Calculated properties

compound & symmetry & case & measured & method & remark & result \\
\hline
cubic Ti$_{2}$YLaS$_{6}$ & Fm-3m, #225 & - & - & PBEsol & - & volumetric mass density 4.316 g/cm3; mean nearest-neighbour distance 2.507 Å; a 9.260 Å; mean distance between the sulfur site and the 2 closest atoms 2.315 Å \\
YbNiSb & F-43m & - & a = 6.238 Å (diffraction) & PBEsol & - & volumetric mass density 9.560 g/cm3; mean nearest-neighbour distance 2.712 Å; a 6.262 Å; mean distance between the ytterbium site and the 4 closest atoms 2.712 Å \\
triclinic BiSbO$_{4}$ & P-1, #2 & under an applied pressure of 5 GPa & - & HSEsol & - & calculated E$_{g}$ (direct) 3.406 eV \\
orthorhombic NbHf$_{3}$O$_{8}$ & Pmm2, #25 & - & - & PBE & - & cell volume per atom 11.1 Å³ per atom \\
antiperovskite AlTi$_{3}$N & - & uniaxial strain ε = +2% along [110] & - & SevenNet-l3i5 (machine-learned potential) & - & cell volume per atom 14.2 Å³ per atom \\
ZrSSe & - & 2D form, in the SnSSe lattice & - & PBE & - & orientationally averaged effective hole mass (harmonic average) 0.216 mₑ \\
orthorhombic TiZr$_{2}$HfO$_{8}$ & Pmm2, #25 & - & - & LDA & doubtful & conduction-band effective mass 2.84 mₑ \\
monoclinic ReMoTe$_{4}$ & Cm, #8 & - & - & PET-OMat-S (machine-learned potential) & doubtful: it includes the strain energy of another functional's geometry & E$_{f}$ -0.06 eV per atom \\
monoclinic V$_{2}$TiWO$_{8}$ & Pm, #6 & shear strain of +3.6% between the [010] and [001] directions & - & RPBE & - & net spin moment 0.27 Bohr magnetons per atom \\
monoclinic MnSbS$_{2}$Br & C2/m, #12 & FM state & - & r2SCAN & - & maximum site-projected spin moment 4.443 Bohr magnetons \\
monoclinic Zn$_{6}$SSe$_{5}$ & Cm, #8 & - & - & PBE & - & calculated electronic band gap 1.28 eV \\
tetragonal TiHfO$_{4}$ & I-4m2, #119 & -2.4% (001) biaxial strain & - & MACE-MPA-0 (machine-learned potential) & - & cell volume per atom 12.8 Å³ per atom \\